DFT results

| formula | space group | system | method | remark | result | experiment |
|---|---|---|---|---|---|---|
| CePdGa6 | P4/mmm, tetragonal | - | r2SCAN meta-GGA | the magnetic order is undecided | net magnetization 0.13 Bohr magnetons per atom | saturation moment per atom 0.1375 μB (layered tetragonal, single crystal, in a saturating field, 2 K, SQUID magnetization) |
| La3Zn11 | Immm | (001) surface | r²SCAN+rVV10 | - | electron work function 2.92 eV | - |
| AgF2 | Pbcn | - | r²SCAN+rVV10 | - | bulk modulus K 43 GPa | - |
| Ca2Au6Sb | P-3m1, trigonal | - | r2SCAN meta-GGA | - | net magnetization 0.00 Bohr magnetons per atom | - |
| La2SiO5 | P21/c, monoclinic | - | r²SCAN+U ΔSCF, scaled to measurement | - | position of the lowest-energy 4f-5d absorption band of trivalent cerium 3.47 eV | - |
| Ti5Sn2C3 | R-3m | - | r2SCAN meta-GGA | - | volumetric mass density 6.12 g/cc; energy relative to competing phases 0 meV atom⁻¹; cohesive energy 6.13 eV per atom; N(EF) 0.33 per eV per atom | - |
| AgZn3InS5 | P1, triclinic | - | r²SCAN+rVV10 | - | volumetric mass density 4.54 g/cc; energy relative to competing phases 13 meV atom⁻¹; cohesive energy 3.42 eV per atom | - |
| LaSb3O9 | Cmcm, orthorhombic | - | r²SCAN+rVV10 | - | atomic volume 13.1 Å^3/atom | LaSb3O9 (P21/m): volume 13.25 Å³/atom (293 K, diffraction) |
| Sr2PdSn6(1 1 2) | Cmce, orthorhombic | - | r2SCAN meta-GGA | - | surface energy per unit area 0.69 J m⁻² | - |
| wolframite-type MgWO4 | - | - | r2SCAN meta-GGA | - | high-frequency dielectric constant 4.10; lowest zone-centre optical mode frequency 98 cm-1; highest zone-centre vibrational frequency including the LO shift 924 cm-1 | - |
| Fe5Co3 | Im-3m, cubic | - | r2SCAN meta-GGA | - | net magnetization 2.38 Bohr magnetons per atom | - |
| Zr2O | P312, trigonal | - | r2SCAN meta-GGA | - | enthalpy of formation -1.96 eV per atom | - |
| Y12Co6Ag | Im-3, cubic | - | r2SCAN meta-GGA | - | enthalpy of formation -0.08 eV per atom | - |
| LiAu6Zn2 | P42/mnm | - | r2SCAN meta-GGA | - | atomic volume 16.0 Å^3/atom | - |
| LiY27B53 | P-6m2, hexagonal | - | r2SCAN meta-GGA | - | net magnetization 0.00 Bohr magnetons per atom | - |
| alpha-Si3N4 | - | H_i | r2SCAN meta-GGA | - | binding energy of a single interstitial H atom -2.40 eV; V(host + one H atom) − V(host) 0.8 Å3; change in the cell's net magnetic moment due to a single hydrogen interstitial 1 μ_B | - |
| HfZr3O | Pm-3m, cubic | - | r²SCAN+rVV10 | - | volumetric mass density 8.42 g/cc; energy relative to competing phases 38 meV atom⁻¹; cohesive energy 6.71 eV per atom; N(EF) 0.67 per eV per atom | - |
| BaCaCu | Cmcm, orthorhombic | - | r²SCAN+rVV10 | - | enthalpy of formation -0.02 eV per atom | - |
| LaIr3Ga2 | P6/mmm, hexagonal | - | r2SCAN meta-GGA | - | net magnetization 0.00 Bohr magnetons per atom | - |
| Hf4C2O(0 0 1) | C2/m, monoclinic | - | r2SCAN meta-GGA | - | electron work function 3.65 eV | - |
| La3Mg3Ru2 | C2/m, monoclinic | - | r²SCAN+rVV10 | - | atomic volume 25.4 Å^3/atom | - |
| Mn2Ru4GaGe(11-20) | R-3m, rhombohedral | - | r2SCAN meta-GGA | on (11−20), O next to Mn, H to Mn and Ru | ΔE‡_diss(H2O*, r²SCAN) 0.61 eV; r2SCAN E_act for surface dissociation of H2O (gas-phase initial state) 0.07 eV | - |
| CaMg12 | I4/mmm, tetragonal | - | r2SCAN meta-GGA | - | net magnetization 0.00 Bohr magnetons per atom | - |
| GaSi28C3 | I-43m, cubic | - | B3LYP | - | calculated band gap Eg 0.00 eV | - |
| CsSmCdTe3 | Cmcm | - | HSE06+D3 | - | atomic volume 35.6 Å^3/atom | volume 37.87 Å³/atom (293 K, diffraction) |
| SrMgO2(1 0 1) | Pnma, orthorhombic | - | r2SCAN meta-GGA | - | surface energy per unit area 1.15 J m⁻² | - |
| AgZn2BO4 | I-42m, tetragonal | neutral V_O | r2SCAN meta-GGA | - | change in net magnetic moment per vacancy 0.00 μ_B | - |
| Na2PdS2 | Cmc21, orthorhombic | neutral V_S, S-rich | r2SCAN meta-GGA | - | E_form 2.54 eV | - |
| Ca7ZnSc16Se32 | C2/m, monoclinic | - | r2SCAN meta-GGA | - | volumetric mass density 4.24 g/cc; energy relative to competing phases 31 meV atom⁻¹; cohesive energy 4.87 eV per atom | - |
| FeIn(BO3)2 | R-3, rhombohedral | start: r²SCAN | G0W0@r²SCAN | - | r2SCAN+G0W0 band gap 3.87 eV; minimum direct quasiparticle gap within a single spin channel (G_0W_0, r²SCAN starting point) 3.87 eV; spin splitting of the conduction band edge (r2SCAN+G0W0) 0.00 eV; exchange splitting of the valence band maximum from G₀W₀ on top of r²SCAN 0.00 eV | - |
| BaAs2Se4 | P21/c, monoclinic | - | derived from HSE06, and from the study of doping limits (r²SCAN+rVV10, against HSE06's band edges) | - | doping-limit window width 1.01 eV | - |
| Ho8NiCu8Pb7 | Fmm2, orthorhombic | - | r2SCAN meta-GGA | - | atomic volume 21.5 Å^3/atom | - |